Computed values

| Compound | Symmetry | System | experiment | Method | Remark | Result |
|---|---|---|---|---|---|---|
| B₄P₃Sb | P3m1 | - | - | HSE06 | - | ΔH_f -0.14 eV/atom |
| BHg₂LiSe₄ | I4̄ | (001) biaxial strain, ε = -1.5% | - | WC | - | cell volume per atom 22.5 Å³ per atom |
| HfO₃Zn | R3c | - | - | vdW-DF-C09 | - | calculated energy band gap 3.67 eV |
| Cl₄In₂RbTl | P2/m | - | - | SevenNet-0 (machine-learned potential) | - | cell volume per atom 34.3 Å³ per atom |
| half-Heusler MgPtSb | F4̄3m | - | - | PBEsol | - | near-Fermi-level density of states (DOS, window half-width ≈ 0.4 eV) 0.425 states/eV per atom; frequency of the highest optical mode at Γ in the computed cell 247.2 cm^-1 |
| ZnSnAsSb | Cc | - | - | PBEsol | without LO-TO splitting | highest optical phonon frequency at Γ 236 cm^-1 |
| LaSiZn₃ | I4mm | - | - | r2SCAN+rVV10 | - | ΔH_f -0.51 eV/atom |
| layered perovskite Nb₂O₇Sr₂ | Cmc2₁ | - | band gap 3.9 eV (layered perovskite) | HSE06 | - | calculated E_g (direct) 4.291 eV |
| CuS₂Sc | P3m1 | - | volume 18.40 Å³/atom (diffraction) | optB88-vdW | - | cell volume per atom 18.4 Å³ per atom |
| CoPdTi₄ | P4/mmm | - | - | PBEsol | - | lowest ω_opt(Γ) (< 0 if imaginary) 110.4 cm^-1 |
| CoFe₃Mn₂ | P4/mmm | - | - | PBEsol+SOC | doubtful | magnetic moment per atom 0.47 Bohr magnetons per atom |
| AuCuSi₂Sr | I4̄m2 | -0.8% axial strain in the [001] direction | - | LDA | - | near-Fermi-level density of states (DOS, window half-width ≈ 0.2 eV) 0.317 states/eV per atom |